First-principles data

ordered Mg0.5Zn0.5O (space group P-4m2, #115), neutral Zn_Mg, 32-atom supercell by HSE06@PBE -> calculated widest gap near the Fermi level 3.567 eV, calculated gap between filled and empty levels 3.567 eV; vs expt.: Mg0.5Zn0.5O (alloy, P63mc): band gap 4.5 eV (film)
ordered Sn0.5Ge0.5 (space group Cm, #8), P_Ge (site 1 of 5), 1 of 15 replaced by BLYP -> density of states within about 0.4 eV of the Fermi level 0.208 states/eV per atom
ordered Ge1.5Si1.5N4 (space group P-6, #174), In_Si, 1 of 6 replaced by PBE+D3(BJ) (remark: doubtful: the moment doesn't fit the electron count, so bands are partly filled on this k-mesh) -> net spin moment of the cell 0.852 μB, largest spin moment on one atom 0.127 μB
Nb3Te4 (space group P63/m, #176), (0001) surface plane, 3.6 Å slab by GGA-PBE -> work function 4.3 eV
Mn6SnBi (space group P-6m2, #187), neutral V_Mn (12-fold site), 24-atom supercell by AM05 -> density of states within about 0.4 eV of the Fermi level 1.109 states/eV per atom, spin polarisation near the Fermi level 17.92 %, net spin moment of the cell 32.7 μB, largest spin moment on one atom 2.751 μB
2H-MoS2 (space group P63/mmc), Fe substituting for Mo, under +0.75% of biaxial strain in the (0001) plane, 1 in 8 by PBE+D3(BJ) -> substitution energy 2.8 eV
GeSi3C3Sn (space group P3m1) by r²SCAN (remark: doubtful: it includes the strain energy of another functional's geometry) -> formation energy 0.4 eV/atom
stannite-type Cu2HgGeS4 by r²SCAN -> lattice constant a 5.510 Å, lattice constant c 10.49 Å; vs expt.: a = 5.49 Å
NiW (space group P4/mmm, #123), (110) surface plane, 7.5 Å slab by GGA-PBE (remark: doubtful: it includes the strain energy of another functional's geometry) -> surface energy 2.7 J/m2
CsKSe (space group F-43m), (110) surface, 14.2 Å film by WC -> electron affinity 1.5 eV
YHf2Zr (space group Pmm2, #25) by r²SCAN -> density of states within about 0.4 eV of the Fermi level 0.885 states/eV per atom
ordered AlP0.75Sb0.25 (space group R3m, #160), Fe_Al (site 4 of 4), 1 of 16 replaced by optB88-vdW -> density of states within about 0.4 eV of the Fermi level 0.163 states/eV per atom, spin polarisation near the Fermi level -35.86 %, net spin moment of the cell 4.102 μB, largest spin moment on one atom 3.094 μB
magnesium telluride (space group Fm-3m, #225) by r²SCAN -> calculated smallest direct gap 2.830 eV; vs expt.: MgTe (F-43m): band gap 3.5 eV (quoted in the Experimental column of Table 1)
Sr2TiNbO6 (space group I4/m, #87) by GGA-PBE -> formation energy -3.0 eV/atom
CdSn2Te3 (space group P-3m1, #164), (10-10) surface plane, 15.5 Å slab by GGA-PBE -> ionization energy 4.6 eV
ScAlN2, (11-20) film, about 9 Å thick ({110} on the underlying cubic axes), with B for the outermost Al by GGA-PBE -> mean distance to the nearest neighbour 1.895 Å, height between the outermost atoms 7.706 Å, distance from a replaced site to the nearest atom of the rest of the film 1.556 Å
MgHfB4 (space group Pmmm), neutral B vacancy (site 1 of 2), 24-atom cell by GGA-PBE -> density of states within about 0.4 eV of the Fermi level 0.227 states/eV per atom
zirconium(III) nitride (space group P63/mmc, #194), (10-10) surface plane, 8.3 Å slab by GGA-PBEsol -> density of states within about 0.2 eV of the Fermi level 0.367 states/eV per atom
lanthanum hexaboride (space group Pm-3m, #221), neutral B_i, 28-atom supercell by r²SCAN -> largest shift of a host atom 0.764 Å
stishovite (silicon(IV) oxide) (space group P42/mnm, #136), neutral V_Si, O-rich limit, 48-atom supercell by MACE-MPA-0+D3(BJ) (machine-learned potential) -> formation energy 5.6 eV
4H-stannic sulfide (space group P63mc, #186), free-standing 2D crystal, N = 4 layers by PBE+D3(BJ) -> mean distance to the nearest neighbour 2.582 Å, height between the outermost atoms 20.50 Å, mean spacing of the layers 5.847 Å
bcc elemental lithium by GGA-PBEsol -> volume 20 Å³/atom; vs expt.: volume 21.05 Å³/atom (20 K, diffraction)
Nb6AlAs (space group Pm-3) by GGA-PBEsol (remark: doubtful) -> density of states within about 0.4 eV of the Fermi level 0.978 states/eV per atom
ilmenite-type zinc metatitanate (space group R-3, #148), neutral O_i, 40-atom supercell by r²SCAN -> calculated widest gap near the Fermi level 3.212 eV, calculated gap between filled and empty levels 3.212 eV; vs expt.: undoped ZnTiO3 (R-3): band gap 3.06 eV
In5Al3P2Sb6 (space group Pm, #6) by GGA-PBEsol (remark: doubtful) -> elastic Debye temperature 236.8 K
In4Si3GeO14 (space group R-3m) by PBE+D3(BJ) -> hole mass (harmonic mean over directions) 3.266 m_e
MgCdZn3Se5 (space group R3m, #160), (11-20) surface plane, 8.2 Å slab by WC (remark: doubtful: it includes the strain energy of another functional's geometry) -> surface energy 0.3 J/m2
Re3WS6Se2 (space group P3m1, #156) by PBE+D3(BJ) -> formation energy -0.4 eV/atom
titanium(IV) oxide(B), (100) surface plane, 5.8 Å slab by GGA-PBEsol -> calculated band gap 3.4 eV; vs expt.: TiO2 (TiO2 (B), C2/m): band gap 3.0 eV (n-type)
Mg2Zn2Te3Se (space group R3m) by GGA-PBEsol -> hole mass (harmonic mean over directions) 0.282 m_e, shear modulus (Hill average) 16.40 GPa, Young's modulus (Hill average) 43.71 GPa, elastic constant C11 67.63 GPa, elastic constant C12 30.60 GPa, elastic constant C13 29.01 GPa
NbV2SnO8 (space group Immm, #71) by GGA-PBEsol -> density of states within about 0.4 eV of the Fermi level 0.488 states/eV per atom, spin polarisation near the Fermi level 92.46 %, largest spin moment on one atom 1.368 μB
ordered GeS0.5Se0.5 (space group P21/m, #11), free-standing 2D crystal, 1-layer-thick film by HSE06@PBE -> calculated band gap 1.8 eV; vs expt.: bulk GeS0.5Se0.5 (alloy, Pnma): band gap 1.28 eV (optical absorption)